DFT results

[MACE-MPA-0 (machine-learned potential)] intermetallic CoNiAgAl3 in #139: shear modulus (Hill average) = 51.66 GPa, Young's modulus (Hill average) = 137.4 GPa, highest zone-centre vibration of the computed cell = 348.6 cm⁻¹, energy of mixing from Co2AgAl3 and Ni2AgAl3 in the P4/mmm structure = 12.19 meV/atom, Poisson's ratio (Hill average) = 0.330, longitudinal speed of sound in a polycrystal = 5.644 km/s
[HISS] HgP2 in Pna21, (100) surface, 19.6 Å film: calculated smallest direct gap = 2.384 eV
[HISS+SOC] nickel gold tin antimonide (NiAuSnSb) in #156, (11-20) face, 8.2 Å thick layer: density of states within about 0.2 eV of the Fermi level = 0.415 states/eV per atom
[HSE06] Au8Ag2InGa in C2/m: calculated band gap = 0.0 eV
[r²SCAN] ordered Sr0.5Ca0.5AuGa in #164, (11-20) face, 9.1 Å thick layer: mean distance to the nearest neighbour = 2.759 Å, distance between the film's outermost nuclei = 7.379 Å, shortest distance between two atoms = 2.590 Å
[MS-PBEl] titanium vanadium carbide (TiV2C2) in #71, (010) face, 4.0 Å thick layer: density of states within about 0.2 eV of the Fermi level = 0.737 states/eV per atom
[PBEsol] WAs2 in C2/m: energy of formation = -0.1 eV per atom
[HSE06] strontium gold aluminum germanide (Sr2Au4Al3Ge) in #115, Si_{Ge}, on 1 of 4 sublattice sites: substitution energy = 0.1 eV
[r²SCAN] Bi4Si3O12 in #220: calculated widest gap near the Fermi level = 4.572 eV, calculated gap between filled and empty levels = 4.572 eV [observed: optical gap 4.35 eV (single crystal, transmission cut-off wavelength)]
[PBEsol] intermetallic CoPd in #51 (remark: doubtful): density of states within about 0.4 eV of the Fermi level = 1.144 states/eV per atom, largest spin moment on one atom = 1.897 μB, energy of mixing from Co and Pd in the P63/mmc structure = 51.18 meV/atom [observed: CoPd (alloy, Fm-3m): ordered moment 2 μB (for Co, neutron diffuse scattering)]
[GAM] Ti6NiAg3Al2 in I4mm (remark: doubtful: it includes the strain energy of another functional's geometry): energy of formation = 0.0 eV per atom
[HSE06] hafnium telluride (HfTe) in #187, (11-20) face, 7.4 Å thick layer (remark: doubtful: the gap is so narrow that the bands may be crossed or inverted): calculated smallest direct gap = 0.106 eV
[r²SCAN] hafnium oxide (Hf3O) in #182: density of states within about 0.2 eV of the Fermi level = 0.501 states/eV per atom
[PBEsol] K2MnCl6 in Fm-3m, S substituting for Cl, 1 in 24 (remark: doubtful): calculated widest gap near the Fermi level = 0.353 eV
[rVV10] ZrNbTe4 in P-3m1: density of states within about 0.4 eV of the Fermi level = 0.528 states/eV per atom
[r2SCAN+SOC] In7PAs4Sb2 in #160, V_{Sb}× (site 1 of 2), calculated in a cell of 42 atoms: calculated gap between filled and empty levels = 0.000 eV
[PBEsol] potassium silver indium chloride (KAgInCl6) in #5, (100) face, 6.9 Å thick layer: surface energy = 0.1 J/m²
[r2SCAN+D3(BJ)] BiTeCl in #186, nanosheet, thickness of 3 layers: hole mass (harmonic mean over directions) = 1.546 m_e
[r²SCAN] vacancy-ordered double perovskite Cs2TeBr6 in Fm-3m, neutral Cs vacancy, 36-atom cell: net spin moment of the cell = 1 μB
[PET-OMat-S (machine-learned potential)] titanium selenide (TiSe) in #62, (110) face, 7.5 Å thick layer: surface energy = 1.0 J/m²
[M05-2X] rubidium sodium selenide (RbNaSe) in #129: calculated widest gap near the Fermi level = 5.078 eV, calculated gap between filled and empty levels = 5.078 eV
[BLYP] CrIr3 in Pm-3m, (111) surface, 4.4 Å film (remark: doubtful: it includes the strain energy of another functional's geometry): surface energy = 2.0 J/m²
[HLE16] CaTiGeO5 in #15, Cl_{O} (next to 1 Ge), on 1 of 20 sublattice sites: net spin moment of the cell = 1 μB, largest spin moment on one atom = 0.637 μB
[r²SCAN] intermetallic Au3Cu2 in #139, Fe_{Cu}, on 1 of 10 sublattice sites: lattice constant a = 2.861 Å, lattice constant c = 18.59 Å, mean distance from the doped site to its 12 nearest neighbours = 2.754 Å, change in volume per atom = 0.391 %
[HSE06] Ba4PoI4 in #12, (001) face, 10.4 Å thick layer: density of states within about 0.2 eV of the Fermi level = 0.404 states/eV per atom
[PBEsol] HgPb2Br4 in C2/m, (110) surface, 8.4 Å film: electron affinity = 3.5 eV
[r2SCAN+SOC] LaIr2GaGe in P4/nmm, neutral Ga-on-Ge antisite, 30-atom cell: density of states within about 0.4 eV of the Fermi level = 0.525 states/eV per atom
[r²SCAN] thorium aluminum carbide (Th2Al2C3) in #58: lattice constant a = 5.434 Å, lattice constant b = 11.59 Å, lattice constant c = 3.511 Å
[vdW-DF3-opt2] intermetallic Mg15CuPb8 in #216: density of states within about 0.4 eV of the Fermi level = 0.172 states/eV per atom
[r2SCAN+D3(BJ)] tantalum molybdenum selenide (TaMoSe4) in #6, nanosheet, 1L: work function = 5.6 eV
[PET-OMat-S (machine-learned potential)] ordered Cd0.2Hg0.8Se0.3S0.5Te0.2 in #5: volume = 30 Å³ per atom
[PBEsol+DMFT] intermetallic FeCoNiAu3 in #6: largest lasting moment of a d shell in the paramagnet = 2.676 μB, largest instantaneous moment of a d shell = 2.821 μB